DFT-PBE gives ordered In₀.₇₅Al₀.₂₅P₀.₂₅As₀.₇₅ (Pm) (remark: doubtful: it includes the strain energy of another functional's geometry) an enthalpy of formation of -0.30 eV per atom.
DFT-PBE gives a two-dimensional crystal of CdP₂SnS₆ (remark: doubtful: it includes the strain energy of another functional's geometry) an enthalpy of formation of -0.35 eV per atom.
DFT-PBEsol gives HfSi₅N₈ (I4̄) an enthalpy of formation of -1.15 eV per atom.
DFT-PBE predicts that LaPt₂Si₂ (P4/nmm) has an enthalpy of formation of -1.12 eV per atom.
BLYP predicts that NaLiAl2Se4 (C2221) (remark: doubtful: it includes the strain energy of another functional's geometry) has an enthalpy of formation of -1.19 eV per atom.
PET-OMAD-S (machine-learned potential) predicts that ZrWGe (Ima2) has an enthalpy of formation of -0.28 eV per atom.
DFT-PBEsol predicts that Cd₂InAsO₂ (I4/mmm) has an enthalpy of formation of -0.58 eV per atom.
DFT-r2SCAN predicts that ordered In₀.₆Ga₀.₄As (R3m) has an enthalpy of formation of -0.39 eV per atom.
DFT-PBE predicts that CaZn₃Te₄ (Amm2) has an enthalpy of formation of -0.61 eV per atom.
DFT (LDA) gives MoBC (P6̄m2) an enthalpy of formation of 0.30 eV per atom.
SevenNet-l3i5 (machine-learned potential) predicts that Sc6TeSe5 (P3m1) (remark: doubtful: it includes the strain energy of another functional's geometry) has an enthalpy of formation of -1.38 eV per atom.
rev-vdW-DF2 gives WMo3Se8 (Pmm2) an enthalpy of formation of -0.65 eV per atom.
DFT-PBE gives ZrGeO₄ (I4̄m2) an enthalpy of formation of -2.44 eV per atom.
DFT (LDA) predicts that ordered AlTe₀.₅Se₀.₅ (R3m) has an enthalpy of formation of -0.51 eV per atom.
PET-OMat-S (machine-learned potential) predicts that K₂WBr₃I₃ (R3m) has an enthalpy of formation of -0.98 eV per atom.
PET-MAD-S 1.6 (machine-learned potential) gives HfNbN₂ (C2) an enthalpy of formation of -1.57 eV per atom.
MACE-MPA-0 (machine-learned potential) predicts that Sr₂ZrNbO₆ (P4/mmm) (relaxed from P4mm) has an enthalpy of formation of -3.11 eV per atom.
MACE-MPA-0 (machine-learned potential) predicts that Y₃AlO₆ (Cm) has an enthalpy of formation of -3.45 eV per atom.
TPSS predicts that TaW3O8 (Pmmm) (remark: doubtful: it includes the strain energy of another functional's geometry) has an enthalpy of formation of -1.98 eV per atom.
DFT-PBE predicts that Mg₂MnVO₆ (P4/mmm) has an enthalpy of formation of -1.98 eV per atom.
DFT-r2SCAN gives WNb₂Mo₃Co₇ (R3m) (remark: doubtful) an enthalpy of formation of 0.01 eV per atom.
AM05 gives CuGaSn2O6 (R3) (remark: doubtful: it includes the strain energy of another functional's geometry) an enthalpy of formation of -1.34 eV per atom.
DFT-PBE gives PtSi (P6₃mc) (remark: doubtful: it includes the strain energy of another functional's geometry) an enthalpy of formation of -0.38 eV per atom. As measured, PtSi (Pnma) has a formation enthalpy of -120 kJ/mol, or -0.62 eV/atom (298.15 K).
PBE+U gives GdScO₃ (Pnma) an enthalpy of formation of -3.91 eV per atom.